First-principles data

DFT (r2SCAN) run on Co₂Ga₂Sr (space group Fddd) finished: atomic volume = 18.2 Å3/atom
DFT (LDA) run on AsGe (space group I4mm) finished: calculated bandgap energy = 0.00 eV [experiment: AsGe (monoclinic layered, C2/m): band gap 0.8 eV (single crystal, 77 K, scanning tunnelling spectroscopy)]
DFT (PBEsol) run on Cr₂LuO₈Y (space group I-4m2), periodic 1/1 multilayer finished: atomic volume = 12.8 Å3/atom
BLYP run on FeNi₄ (space group I4/m) finished: calculated bandgap energy = 0.00 eV
DFT (PBEsol) run on MnNi₂Pt (space group I-4m2) (remark: not the ground state) finished: mean density of states in a window of roughly ±0.4 eV centred on EF = 1.435 states/eV per atom, spin polarization near the Fermi level = 31.67 %, maximum local spin moment = 2.918 μB
DFT (r2SCAN) run on Sc2MnFeCoAl (space group P2/m), 2 + 2 superlattice finished: magnetic moment = 0.71 μ_B/atom
DFT (PBEsol) run on Al₂SSe₂ (space group I4₁md) finished: enthalpy of formation = -0.86 eV/atom
PBEsol+D3(BJ) run on ordered CdSe₀.₅S₀.₅ (space group P3m1), periodic 1/1 multilayer finished: bulk elastic modulus = 62 GPa
DFT (PBEsol) run on LaPdAlGa (space group Amm2), 1 + 1 superlattice finished: atomic volume = 21.0 Å3/atom
hybrid DFT (HSE06) run on BiCo₂In₂Ni₂Sb (space group Pm), periodic 1/1 multilayer (remark: doubtful: it includes the strain energy of another functional's geometry) finished: enthalpy of formation = 0.12 eV/atom
r²SCAN+D3(BJ) run on GaOTi₂ (space group P6₃/mmc) finished: mean density of states in a window of roughly ±0.4 eV centred on EF = 0.606 states/eV per atom
WC run on NiPtSc₃Ti (space group P4/mmm), periodic 1/1 multilayer finished: mean density of states in a window of roughly ±0.4 eV centred on EF = 0.980 states/eV per atom, maximum local spin moment = 0.001 μB
SG4 run on CaCuLaSe₃ (space group P2₁/m) finished: CBM effective mass = 0.54 m_0
hybrid DFT (HSE06) run on LiNaO₆Ta₂ (space group R3), periodic 1/1 multilayer finished: calculated density = 7.149 g cm⁻³, average nearest-neighbor distance = 1.978 angstrom, lattice constant a = 5.342 angstrom, c lattice constant = 13.75 angstrom, mean nearest-neighbour (NN) distance of lithium for a coordination number of 6 = 2.222 angstrom, mean nearest-neighbour (NN) distance of sodium for a coordination number of 6 = 2.420 angstrom
optB88-vdW run on GePd₂SiTi₂ (space group Pmc2₁), periodic 4/4 multilayer finished: calculated bandgap energy = 0.00 eV
PET-MAD-S 1.6 (machine-learned potential) run on CdZr₃ (space group I4/mmm) finished: atomic volume = 22.3 Å3/atom